First-principles data

Task: estimate the GGA-PBEsol result for ordered Mg0.4Zn0.6S0.8Te0.2 [R3m, #160] ((0001) plane strained biaxially by -1.5%).
Answer: atomic volume 21.8 Å³/atom

Q: What does PET-OMAD-S (machine-learned potential) give for TiIrAgCu [F-43m]?
A: The atomic volume is 14.3 Å³/atom.

Task: estimate the PET-OMat-S (machine-learned potential) result for AlSb ((110) plane strained biaxially by +1.6%).
Answer: atomic volume 30.9 Å³/atom
Experiment gives unstrained AlSb (F-43m) a volume of 28.86 Å³/atom (diffraction).

Task: estimate the PET-MAD-S 1.6 (machine-learned potential) result for vacancy-ordered double perovskite HfCs2Cl6.
Answer: atomic volume 31.8 Å³/atom

Task: estimate the GGA-PBEsol result for Zr2As [P4/nmm, #129].
Answer: atomic volume 19.2 Å³/atom

Q: What does HSE give for Gd2Si2O7 [C2/m] (at 10 GPa)?
A: The atomic volume is 12.6 Å³/atom.
In experiments on Gd2Si2O7 (P-1) at ambient pressure, the volume is 12.29 Å³/atom (diffraction).

Q: What does r²SCAN give for Y2S2Te [Immm]?
A: The atomic volume is 30.3 Å³/atom.

Q: What does LDA give for NiRhP [F-43m, #216]?
A: The atomic volume is 12.4 Å³/atom.

Task: estimate the HISS result for HfAu4 [I4/m].
Answer: atomic volume 17.7 Å³/atom

Q: What does SOGGA give for ordered Ta2.5Nb0.5IrNi2 [I4/mmm, #139]?
A: The atomic volume is 14.4 Å³/atom.

Q: What does GGA-PBEsol give for Ca2SrSiCl2 [Immm, #71] (remark: doubtful: it relaxed to a cell whose proportions differ from the given one's by over 8%)?
A: The atomic volume is 26.8 Å³/atom.

Q: What does r2SCAN+rVV10 give for AgCu3Ba2O4 [C2/m, #12] (uniaxial strain ε = -1% along [010])?
A: The atomic volume is 16.6 Å³/atom.

Task: estimate the LDA result for AuCu3-type Pd3Y.
Answer: atomic volume 16.2 Å³/atom
In the lab, it shows a volume of 16.74 Å³/atom (diffraction).

Q: What does GGA-PBEsol give for ZrTiV4Mo6 [C2/m]?
A: The atomic volume is 14.8 Å³/atom.

Task: estimate the HSEsol+SOC result for Cu3PdHg2 [P-3m1, #164].
Answer: atomic volume 14.6 Å³/atom

Task: estimate the r²SCAN result for monoclinic Ga2S3 [Cc] (-1.2% biaxial strain in the (001) plane).
Answer: atomic volume 21.5 Å³/atom
Experimentally, unstrained Ga2S3 (Cc) has a volume of 21.34 Å³/atom (294 K, diffraction).